Calculations on trigonal Zr<sub>2</sub>HfSe<sub>3</sub>Te<sub>3</sub> (space group P3m1) with DFT (LDA) yield a calculated band gap E<sub>g</sub> of 0.00 eV.
Calculations on SrMnRhAs2 (space group F222) with MS-B86bl yield a magnetic moment of 0.00 μ_B/atom.
With DFT-r2SCAN, we obtain for orthorhombic AlGa<sub>2</sub>NiCu<sub>2</sub>Ti<sub>3</sub> (space group Amm2) a cell volume per atom of 14.1 A^3/atom.
Calculations on rhombohedral Al<sub>2</sub>CaAs<sub>2</sub> (space group R-3m) with DFT (LDA) (remark: without LO-TO splitting) yield a top zone-centre optical mode of 435 cm^-1.
With DFT-PBEsol, we obtain for monoclinic Cd<sub>2</sub>Pb<sub>4</sub>Te<sub>5</sub>Se (space group C2/m) (biaxially strained by -3% in the (001) plane, cell otherwise fixed) an E<sub>strain</sub> of 19.03 meV per atom and a direction-averaged in-plane stress σ<sub>ip</sub> (positive for tension) of -3.568 GPa.
With DFT-r2SCAN, we obtain for InNi4 (space group Immm) (no spin) an a-axis length of 2.783 Å, a b-axis length of 3.241 Å, a unit-cell edge length c of 13.61 Å, a ρ<sub>calc</sub> of 9.455 g/cm³ and a mean distance to the closest neighbouring atom of 2.474 Å.
With rev-vdW-DF2, we obtain for orthorhombic lead monoxide (uniaxially strained by -1% along [010]) an optical absorption threshold at 10 per micron of 2.562 eV, a reflectivity R(λ = 589 nm) of 27.94 %, an optical constant n at 589 nm of 3.242, an Im(ñ) at 589 nm of 0.035, an optical constant n at 193 nm of 1.728 and an Im(ñ) at 193 nm of 1.633. In experiments on unstrained PbO (Pbcm), the refractive index is 2.61 (mineral optics).
Calculations on AgHF2 (space group P63/mmc) (+2.4% biaxial strain in the (0001) plane, other dimensions held) with HISS (remark: doubtful) yield a directionally averaged hole effective mass (harmonic mean) of 5.066 m_0.
Calculations on kesterite SnCdAg<sub>2</sub>Se<sub>4</sub> with PET-OMat-S (machine-learned potential) yield a cell volume per atom of 29.0 A^3/atom.
With TPSS, we obtain for orthorhombic In<sub>2</sub>Au<sub>3</sub>Pd<sub>3</sub> (space group Pmmm) a calculated band gap E<sub>g</sub> of 0.00 eV.
With DFT-r2SCAN, we obtain for hexagonal In<sub>2</sub>Pt<sub>3</sub> (space group P6<sub>3</sub>/mmc) (uniaxially strained by -1% along [1-100]) an E<sub>strain</sub> of 1.218 meV per atom and an axial stress under uniaxial loading (tensile positive) of -2.180 GPa.
Calculations on orthorhombic SnGe<sub>2</sub>SiO<sub>8</sub> (space group Cmmm) (uniaxially strained by -0.8% along [010]) with DFT (LDA) yield a conduction-band effective mass of 0.26 m_0.
With DFT-HSE06, we obtain for rhombohedral In<sub>3</sub>Cs<sub>3</sub>As<sub>2</sub> (space group R-3m) (at the lattice parameters of Cs<sub>3</sub>In<sub>3</sub>P<sub>2</sub>) (remark: doubtful: the average over energy may be far from the value at the Fermi level itself, and can even change the other way) a DOS within ~0.2 eV of E<sub>F</sub> of 0.836 states/eV per atom.
With r2SCAN+SOC, we obtain for Nb3Ti2Mo2 (space group R-3m) a cell volume per atom of 16.9 A^3/atom.
Calculations on triclinic Ta<sub>2</sub>O<sub>5</sub> (tantalum(V) oxide) (space group P-1) (at the lattice parameters of V<sub>2</sub>O<sub>5</sub>) with rev-vdW-DF2 (remark: doubtful) yield a directionally averaged hole effective mass (harmonic mean) of 1.933 m_0.
Calculations on UPb (space group Pm-3m) with DFT-PBEsol yield a magnetic moment of 1.66 μ_B/atom.